{"formula": "B4 V1 Y1", "sg": "No. 191", "xc": "r2SCAN meta-GGA", "electrical resistivity at 300 K [μΩ·cm]": 11.4}
{"formula": "La3In2Si", "sg": "P-3m1", "xc": "r2SCAN meta-GGA", "DOS near E_F (about ±0.2 eV) [states/eV per atom]": 0.469, "isotropically averaged Drude plasma energy [eV]": 3.003, "in-plane Drude plasma frequency [eV]": 2.881, "ω_p ∥ c [eV]": 3.234, "bulk resistivity × MFP, directional mean [10⁻¹⁶ Ω m²]": 28.20, "bulk resistivity × MFP, basal plane [10⁻¹⁶ Ω m²]": 29.56}
{"formula": "TiTaCoAl5", "sg": "P4/mmm", "case": "on the lattice of TiTaNbAl5", "xc": "HSE06 hybrid DFT", "DOS near E_F (about ±0.2 eV) [states/eV per atom]": 0.261, "DOS spin polarization near E_F [%]": -12.67, "largest atomic spin magnetic moment [μB]": 2.401}
{"formula": "C2 Cd1 Ni1 O6", "sg": "No. 148", "case": "biaxially strained by -2% in the (0001) plane", "xc": "r2SCAN meta-GGA", "volume [Å^3/atom]": 10.0}
{"formula": "Ba1 Se2", "sg": "No. 15", "xc": "DFT-LDA", "volume [Å^3/atom]": 30.9, "measured": "volume 33.10 Å³/atom (diffraction)"}
{"formula": "2H-CuAlO2", "case": "biaxially strained by -0.8% in the (10-10) plane", "xc": "HSE06 hybrid DFT", "theoretical minimum direct band gap [eV]": 3.911, "strain energy per atom [meV/atom]": 1.991, "average of the two in-plane principal stresses (tension taken as positive) [GPa]": -4.067}
{"formula": "Ag2MnGeS4", "sg": "I-4", "xc": "PET-OMat-S (machine-learned potential)", "volume [Å^3/atom]": 22.3}
{"formula": "Se2 Te1", "sg": "No. 12", "case": "under biaxial strain of -4.5% in the (100) plane, other dimensions fixed", "xc": "PBE0", "theoretical energy gap [eV]": 1.65}
{"formula": "FrK3Br4", "sg": "Cmmm", "case": "on the lattice of FrRb3Br4", "xc": "GGA-PBEsol", "lowest zone-centre optic mode frequency (negative when imaginary) [cm-1]": 32.22}
{"formula": "B4 Rh2 Ta1", "sg": "No. 71", "case": "under uniaxial strain of -0.75% in the [001] direction", "xc": "SevenNet-0 (machine-learned potential)", "remark": "doubtful: it relaxed to a cell whose proportions differ from the given one's by over 8%; without LO-TO splitting", "highest-frequency Γ mode without LO–TO splitting [cm-1]": 644}
{"formula": "sinoite (Si2N2O)", "case": "under biaxial strain of -4.5% in the (010) plane, other dimensions fixed", "xc": "HSE06 hybrid DFT", "theoretical energy gap [eV]": 7.44}
{"formula": "Hf3 P4 V1", "sg": "No. 156", "xc": "PBEsol+SOC", "magnetization M [μB per atom]": 0.06}
{"formula": "Cu3 Zn1", "sg": "No. 123", "xc": "LDA (VWN)", "DOS near E_F (about ±0.2 eV) [states/eV per atom]": 0.294, "avg. Fermi velocity v_F [10⁵ m/s]": 9.695}
{"formula": "VSe2", "sg": "R3m", "case": "at 3 GPa", "xc": "rVV10", "lowest zone-centre optic mode frequency (negative when imaginary) [cm-1]": 125.0}
{"formula": "ordered ZnS0.25Se0.5Te0.25", "sg": "No. 156", "xc": "Stillinger-Weber (force field)", "shear modulus (VRH average) [GPa]": 34.45, "E_Hill [GPa]": 91.01, "C11 [GPa]": 151.0, "C12 [GPa]": 72.43, "C13 [GPa]": 52.35, "C33 [GPa]": 117.3}
{"formula": "Li1 Na1 Se2 Zn1", "sg": "No. 156", "xc": "HSE06 hybrid DFT", "theoretical minimum direct band gap [eV]": 2.244}